Simulation summary

Experimentally, HfO2 (P21/c) has a density of 10.108 g/cm³ (monoclinic, baddeleyite type, 298 K, X-ray density) and a = 5.117, b = 5.175, c = 5.291 Å (on the paper's own axes). According to r²SCAN, monoclinic HfO2 [P2_1/c, no. 14] has a volumetric mass density of 10.24 g/cm^3, an average nearest-neighbor distance of 2.066 Å, a lattice parameter a of 5.093 Å, a cell parameter along the b axis of 5.159 Å, a length of lattice vector c of 5.270 Å and a lattice parameter β (conventional cell) of 99.48 degrees.
According to PET-OMat-S (machine-learned potential), CdZn2S3 [I-4m2, no. 119] has a cell volume per atom of 22.0 Å³/atom.
According to PBE, ordered Zr0.5Ti0.5N [C2/m, no. 12] has a lattice parameter a of 13.71 Å, a cell parameter along the b axis of 3.135 Å, a length of lattice vector c of 6.267 Å, a volumetric mass density of 6.353 g/cm^3, an average nearest-neighbor distance of 2.173 Å and a lattice parameter β (conventional cell) of 103.3 degrees.
According to MACE-MPA-0+D3(BJ) (machine-learned potential), LaScTa2O8 [Cm] (-1.5% biaxial strain in the (001) plane) has a cell volume per atom of 13.2 Å³/atom.
According to MACE-MPA-0 (machine-learned potential), Ni2Cu3 [C2/m] (-3% uniaxial strain along [100], other dimensions held) has a strain-induced change in total energy of 9.544 meV atom⁻¹ and a uniaxial normal stress (compression negative) of -9.208 GPa.
According to PBE, LiAg3Rh2O6 [C2/m, no. 12] (uniaxial strain ∥ [001]: +1.5%) has a density of states within about 0.4 eV of the Fermi energy of 0.488 states/eV per atom, a near-EF spin polarization of -41.45 %, a largest local spin magnetic moment μ_spin of 0.560 Bohr magnetons, a strain-induced change in total energy of 1.150 meV atom⁻¹ and a uniaxial normal stress (compression negative) of 2.075 GPa.
According to Stillinger-Weber (force field), Cd2Zn3S3Se2 [R3m, no. 160] has a cell volume per atom of 23.0 Å³/atom.
At the PBEsol level, TaNbO5 [Pmc2_1, no. 26] ((001) biaxial strain, ε = -2.25%) shows a cell volume per atom of 16.5 Å³/atom.
According to PET-OMAD-S (machine-learned potential), ZrTi6N7 [C2/m, no. 12] ((001) biaxial strain, ε = -0.8%) has a cell volume per atom of 9.6 Å³/atom.
At the MACE-MPA-0 (machine-learned potential) level, Mg4MnO5 [R-3m] (+0.8% uniaxial strain along [0001]) shows a strain-induced change in total energy of 0.550 meV atom⁻¹ and a uniaxial normal stress (compression negative) of 2.186 GPa.
According to PBE+U, Cu3Al3VO8 [R-3m, no. 166] has a largest local spin magnetic moment μ_spin of 1.810 Bohr magnetons.
According to LDA+SOC, hexagonal close-packed Re has a density of states within about 0.2 eV of the Fermi energy of 0.783 states/eV per atom and an average Fermi velocity of 5.135 10⁵ m/s.